DFT results

When CsCl-type CoGa is calculated with DFT (PBEsol), the ρ(300 K) is 7.2 uOhm cm.

When V₄SiC₂S [P6̄m2] (in the Ti₄SiC₂S lattice) is calculated with DFT (PBEsol), the ρ(300 K) is 50.0 uOhm cm.

When PdCuSb₂ [P3̄m1] is calculated with DFT (PBEsol), the ρ(300 K) is 12.1 uOhm cm.

We ran DFT (PBEsol) on δ-yttrium dihydride and found that its ρ(300 K) is 12.8 uOhm cm.

We ran DFT (r2SCAN) on HfTaGaC [P3̄m1] and found that its ρ(300 K) is 35.3 uOhm cm.

When BaPdTe₂ [I4̄m2] is calculated with DFT (PBEsol), the ρ(300 K) is 97.4 uOhm cm.

We ran DFT (r2SCAN) on YCu₂Ga₃ [P6/mmm] and found that its ρ(300 K) is 16.5 uOhm cm.

When ScRhCu₄ [F4̄3m] (in the TiRhCu₄ lattice) is calculated with DFT (PBEsol), the ρ(300 K) is 22.2 uOhm cm.

We ran DFT (PBEsol) on NiGaGe [P4/nmm] and found that its ρ(300 K) is 18.4 uOhm cm.

We ran DFT (r2SCAN) on ZrV₂C₂ [Immm] and found that its ρ(300 K) is 17.6 uOhm cm.

When TiGaAl [P4/nmm] (on the lattice of HfGaAl) is calculated with DFT (PBEsol), the ρ(300 K) is 38.6 uOhm cm.

We ran DFT (PBEsol) on BaRh2Si [R-3m] and found that its ρ(300 K) is 27.3 uOhm cm.

We ran DFT (PBEsol) on V3Re [Fm-3m] and found that its ρ(300 K) is 8.1 uOhm cm.

We ran DFT (r2SCAN) on Sc₂TiAlN [P4/mmm] and found that its ρ(300 K) is 35.1 uOhm cm.

We ran DFT (r2SCAN) on MgYLu2O [P4/mmm] and found that its ρ(300 K) is 35.6 uOhm cm.

We ran DFT (r2SCAN) on nickel monoboride [Pnma] and found that its ρ(300 K) is 14.8 uOhm cm. In the lab, NiB (Cmcm) shows a resistivity of 50 μΩ cm (295 K).

We ran DFT (PBEsol) on NbWB₂ [Amm2] and found that its ρ(300 K) is 13.0 uOhm cm.

When Sr₂AuCu [R3m] is calculated with DFT (r2SCAN), the ρ(300 K) is 12.9 uOhm cm.

When nickel disilicide [Fm3̄m] (ε = +3% along [110], all other strain components zero) is calculated with DFT (PBEsol), the ρ(300 K) is 11.3 uOhm cm. As measured, unstrained NiSi2 (Fm-3m) has a resistivity of 50 μΩ cm (approximate value, silicide formed at 750 C).

When Zr2Pd4ZnAl [P-3m1] is calculated with DFT (PBEsol), the ρ(300 K) is 25.2 uOhm cm.

We ran DFT (r2SCAN) on ZrCoGe₂ [P4/nmm] and found that its ρ(300 K) is 20.5 uOhm cm.

When TaTiSi [I4/mmm] (in the ZrTiSi lattice) is calculated with DFT (PBEsol), the ρ(300 K) is 31.4 uOhm cm.

When WMo [Fd-3m] is calculated with DFT (PBEsol), the ρ(300 K) is 5.9 uOhm cm.

When Ba₂Au₃ [R3̄m] is calculated with DFT (r2SCAN), the ρ(300 K) is 34.0 uOhm cm.

When ZrNbCSi [P3̄m1] is calculated with DFT (r2SCAN), the ρ(300 K) is 34.3 uOhm cm.

When Zn₄Pt₂GaSi [P6̄m2] is calculated with DFT (PBEsol), the ρ(300 K) is 13.1 uOhm cm.

We ran DFT (r2SCAN) on MgZr₂Sn [I4/mmm] and found that its ρ(300 K) is 17.8 uOhm cm.

We ran DFT (r2SCAN) on ZrCuZn₂ [F4̄3m] and found that its ρ(300 K) is 20.3 uOhm cm.

We ran DFT (r2SCAN) on SrAu₂Al [R3̄m] and found that its ρ(300 K) is 11.7 uOhm cm.

We ran DFT (PBEsol) on Zr₂TiAg [P4₂/mmc] and found that its ρ(300 K) is 64.4 uOhm cm.

When RuPt₃ [Pmmm] is calculated with DFT (PBEsol), the ρ(300 K) is 12.6 uOhm cm.

We ran DFT (r2SCAN) on PtAg₂ [I4/mmm] and found that its ρ(300 K) is 3.3 uOhm cm.